Calculated properties

- MgTi2Ir2CuAl2 in P-4m2: r2SCAN imaginary part of the interband dielectric function at 3 eV 15, imaginary part of the interband dielectric function at 5 eV 13
- FeGe2O4 in P4122: HSE06 calculated smallest valence-to-conduction band separation at the same k-point 2.61 eV
- orthorhombic Ru₆TiSi₅ in Cmmm: r2SCAN imaginary part of the interband dielectric function at 3 eV 24, imaginary part of the interband dielectric function at 5 eV 10
- monoclinic Mg₂NaRbBr₆ in C2/c: r²SCAN+rVV10 mean atoms-in-molecules (AIM) basin volume for Rb 28.6 Å³, mean atoms-in-molecules (AIM) basin volume for Na 10.2 Å³, mean atoms-in-molecules (AIM) basin volume for Mg 6.6 Å³, mean atoms-in-molecules (AIM) basin volume for Br 47.0 Å³
- tetragonal PtMgBa in P4/nmm: r2SCAN Re ε_r at 633 nm wavelength -5.4, imaginary part of the dielectric function at 633 nm 12
- monoclinic La₆Ge₂PSe₃ in C2/m: r²SCAN+rVV10 resistivity–mean free path product along the worst axis 48.9 ×10⁻¹⁶ Ω m²
- tetragonal MnTl₂GeTe₄ in I-42m: r²SCAN+rVV10 average volume per atom 31.0 Å3/atom [expt.: volume 30.70 Å³/atom (175 K, diffraction)]
- monoclinic dimagnesium titanate in C2: HSE06 calculated smallest valence-to-conduction band separation at the same k-point 5.08 eV, calculated band-gap energy (incl. SOC) 5.07 eV
- rhombohedral Ni₃Fe₂SbP₆O₂₄ in R3: r²SCAN+U total spin magnetization with SOC 5.00 μB per formula unit
- rhombohedral Ru₃Hf₂Sb₂ in R3m: r2SCAN rate of change of the band gap with pressure 7.0 meV/GPa, calculated bandgap volume deformation potential α_V -1.32 eV, bulk modulus under hydrostatic loading 188 GPa
- hexagonal In₂Ni₄ZrSc in P-6m2: r2SCAN L* 71, a* -1, b* (CIELAB color) -6, C* value in CIELAB color space 6
- rhombohedral silver indium diselenide in R3m: r²SCAN+rVV10 Re ε_r at 633 nm wavelength 7.7, imaginary part of the dielectric function at 633 nm 3.8